Q: What does GGA-PBEsol give for Sr5Cu (P4/mmm)?
A: The bulk modulus is 16 GPa.

Task: estimate the PET-OMAD-S (machine-learned potential) result for V4TiC5 (R-3m) ((0001)-plane biaxial strain: -2%).
Answer: energy relative to the unstrained cell 11.88 meV/atom and mean in-plane stress, positive in tension -10.90 GPa

Task: estimate the AM05+SOC result for TiRuFeAl (F-43m).
Answer: net moment 0.20 μB per atom

Task: estimate the MACE-MPA-0 (machine-learned potential) result for Ag4In3 (I4mm) (remark: doubtful: it relaxed to a cell whose proportions differ from the given one's by over 8%).
Answer: elastic constant C11 51.02 GPa, elastic constant C12 50.73 GPa, elastic constant C13 49.58 GPa, elastic constant C33 53.10 GPa and elastic constant C44 -14.44 GPa

Q: What does GGA-PBEsol give for CuCPS (Cm)?
A: The density of states within about 0.4 eV of the Fermi level is 0.195 states/eV per atom and the energy relative to the R3m order with 40% unlike pairs is -60.57 meV/atom.

Q: What does MACE-MPA-0 (machine-learned potential) give for SrNiGa6 (P4/mmm) (on the lattice of CaNiGa6)?
A: The elastic constant C44 is 36.76 GPa, the Poisson's ratio (Hill average) is 0.287, the longitudinal speed of sound in a polycrystal is 4.420 km/s, the transverse speed of sound in a polycrystal is 2.415 km/s and the elastic Debye temperature is 303.2 K.

Task: estimate the PBEsol+SOC result for MgLa2CoO6 (R-3) (-0.8% uniaxial strain along [0001]).
Answer: net moment 0.10 μB per atom

Q: What does r²SCAN give for MgCu2SiS4 (I-42m)?
A: The volume is 18.7 Å³ per atom.
Measurements on MgCu2SiS4 (Pmn21) find a volume of 18.83 Å³/atom (293 K, diffraction).

Q: What does LDA give for Mg2Sc6O (Fm-3m) (3 GPa)?
A: The volume is 18.7 Å³ per atom.

Task: estimate the r²SCAN result for Ba2CoAuN (P4/mmm) (+1% (001) biaxial strain, out-of-plane dimension fixed) (remark: doubtful).
Answer: energy relative to the unstrained cell 1.774 meV/atom

Task: estimate the HSE result for YNiAg (Pmma).
Answer: density of states within about 0.2 eV of the Fermi level 0.560 states/eV per atom

Q: What does r²SCAN give for Sc2SiO5 (scandium oxyorthosilicate) (Pnma)?
A: The median energy of the optical transitions is 9.253 eV.

Q: What does PBEsol0 give for PtZrSnSe6 (P312)?
A: The calculated band gap is 1.77 eV.

Task: estimate the EAM (force field) result for Au6Al (R-3) (remark: doubtful: it relaxed to a cell whose proportions differ from the given one's by over 8%).
Answer: volume 17.4 Å³ per atom

Task: estimate the r²SCAN result for K3SeO4F (P-43m) (remark: doubtful: two programs disagree under PBEsol).
Answer: energy of formation -1.86 eV per atom

Q: What does rev-vdW-DF2 give for W3VTe8 (P-6m2)?
A: The net moment is 0.07 μB per atom.